Within PET-MAD-S 1.6 (machine-learned potential), Hf2Zr2NbC3N2 (space group Imm2) is found to have an E_form of -1.39 eV atom⁻¹. La8O4Se3S5 (space group P1) was studied in r²SCAN+rVV10 (remark: doubtful: it includes the strain energy of another functional's geometry), where its mixing energy relative to La2OSe2 and La2OS2 in the P21/c structure equals 9.802 meV atom⁻¹. Within optB88-vdW, zinc-site copper (Cu_Zn) in MgCd2ZnS4 (space group P3m1, no. 156) (1 out of 4) (remark: doubtful: the moment doesn't fit the electron count, so bands are partly filled on this k-mesh) is found to have a total magnetization of the cell of 0.556 μB and a largest local spin magnetic moment μ_spin of 0.187 μB. The (100) surface of ZrTiPt2Si2 (space group Pmn21) (3.8 Å film) was studied in vdW-DF-C09, where its work function equals 4.27 eV. Antimony-site lead (Pb_Sb) in NaCl-type gadolinium monoantimonide (1 out of 16) was studied in DFT-PBEsol (remark: doubtful), where its total magnetization of the cell equals 111.1 μB. Within PBE0@PBE, the (010) facet of Ga5P2As2Sb (space group Cm, no. 8) (thickness t = 6.0 Å) is found to have an ionization potential of 5.75 eV. Within HSE06@PBE, the (010) facet of RbBSe3 (space group P2_1/c, no. 14) (thickness t = 12.3 Å) is found to have a calculated energy band gap of 2.63 eV. Within PET-OMAD-S (machine-learned potential), cubic caesium lead iodide is found to have an E_form of -1.12 eV atom⁻¹. Experiment gives CsPbI3 (Pnma) a formation enthalpy of -538.9 kJ/mol (solution calorimetry in DMSO). Within DFT-PBEsol, lead-site arsenic (As_Pb) in Sn2PbSi (space group P2_1/m, no. 11) (1 out of 8) (remark: doubtful) is found to have a ΔE_sub of -0.30 eV. A two-dimensional crystal of Sn2SeS3 (space group P-3m1, no. 164) (3 layers thick) was studied in PBE+D3(BJ), where its ionization potential equals 6.41 eV. The (11-20) surface of InGaS3 (space group R3c) (12.7 Å film) was studied in PBE0@PBE, where its electron affinity equals 4.53 eV. Within HSE06@PBE, the (010) facet of M'-yttrium orthotantalate (space group P2/c, no. 13) (thickness t = 11.1 Å) is found to have a calculated E_g (direct) of 6.117 eV. When bulk YTaO4 (C2/c) is measured, the band gap is 5.0 eV (transmittance). A neutral zirconium-on-titanium antisite defect (Zr_Ti) in Sr3ZrTi2O9 (space group P-3m1, no. 164) (pure-element reservoirs, 30-atom supercell) was studied in MACE-MPA-0 (machine-learned potential), where its formation energy E_f equals 0.01 eV. A neutral titanium-on-platinum antisite defect (Ti_Pt) in half-Heusler TiPtSn (supercell size: 24 atoms) was studied in DFT-PBE, where its total magnetization of the cell equals 4 μB and its largest local spin magnetic moment μ_spin equals 0.942 μB. The (110) surface of MgO (space group Fm-3m) (6.0 Å film) was studied in DFT-PBEsol, where its calculated energy band gap equals 1.92 eV. Measurements on bulk MgO (rock-salt, Fm-3m) find a band gap of 8.0 eV (approximate value). Within SevenNet-l3i5+D3(BJ) (machine-learned potential), the (110) surface of chalcopyrite AgAlS2 (space group I-42d) (6.0 Å film) is found to have an E_surf of 0.71 J/m². Al2CTe (space group R3m, no. 160) was studied in PET-MAD-S 1.6 (machine-learned potential), where its VRH shear modulus G equals 48.32 GPa, its isotropic Young's modulus in the Voigt–Reuss–Hill (VRH) scheme equals 119.0 GPa, its C11 equals 169.5 GPa, its C12 equals 35.33 GPa, its C13 equals 32.16 GPa and its C33 equals 132.6 GPa. The (100) facet of Al3P2As (space group Pmn2_1, no. 31) (thickness t = 7.9 Å) was studied in DFT-PBE, where its mean NN distance equals 2.367 Å, its slab thickness between the outermost nuclei equals 6.582 Å and its smallest interatomic separation equals 2.337 Å. A sheet of BiSbSTe2 was studied in DFT (r2SCAN) (remark: doubtful), where its ionization potential equals 5.00 eV. Within DFT-PBEsol, Ca4SiGe (space group P4/mmm) is found to have a calculated energy band gap of 0.45 eV. Within PBE+D3(BJ), a two-dimensional crystal of SnCuO2 (space group P4mm, no. 99) (1 monolayer) is found to have a work function of 4.88 eV. A neutral indium vacancy (V_In) in Ca4In2N (space group I4_1/amd, no. 141) (supercell size: 28 atoms) was studied in DFT-PBEsol, where its mean density of states in a window of roughly ±0.4 eV centred on E_F equals 0.388 states/eV per atom. Within DFT-PBEsol, C substituting for N (site 2 of 4) in GeSi2N4 (space group Cc) (12.5% C) (remark: doubtful) is found to have a total magnetization of the cell of 0.200 μB and a largest local spin magnetic moment μ_spin of 0.047 μB. Within DFT-PBEsol, the (11-20) facet of TlGaPAs (space group P3m1, no. 156) (thickness t = 4.1 Å) is found to have an electron affinity of 3.83 eV. Zn5CdS2Se4 (space group R3, no. 146) was studied in DFT-PBEsol, where its calculated energy band gap equals 1.16 eV. Within DFT (LDA), a neutral titanium vacancy (V_Ti) in ZrTiN (space group Pmn2_1, no. 31) (supercell size: 24 atoms) is found to have a mean density of states in a window of roughly ±0.4 eV centred on E_F of 0.645 states/eV per atom. Within rev-vdW-DF2, boron nitride (BN) (space group P-6m2, no. 187) is found to have a cell volume per atom of 8.9 Å3/atom. Measurements on BN (F-43m) find a volume of 5.91 Å³/atom (diffraction). Within LDA (VWN), antimony(III) bromide (SbBr3) (space group C2/m, no. 12) is found to have a calculated energy band gap of 2.07 eV. Within DFT-PBEsol, the (11-20) facet of SrAlSnH (space group P3m1, no. 156) (thickness t = 8.9 Å) is found to have a calculated E_g (direct) of 0.525 eV. In2AlP2As (space group Cm) was studied in DFT (r2SCAN), where its lattice constant a equals 13.64 Å, its b equals 4.107 Å, its c-axis lattice parameter equals 5.821 Å, its theoretical density equals 4.424 g/cc, its mean NN distance equals 2.448 Å and its lattice angle β of the conventional cell equals 115.1 °. Within rev-vdW-DF2, a sheet of NbSeTe (space group P-3m1) (1 layer) is found to have a mean density of states in a window of roughly ±0.2 eV centred on E_F of 1.020 states/eV per atom. A two-dimensional crystal of SnGeSb4Te8 (space group C2/m, no. 12) (1 monolayer) was studied in rev-vdW-DF2, where its calculated E_g (direct) equals 0.782 eV.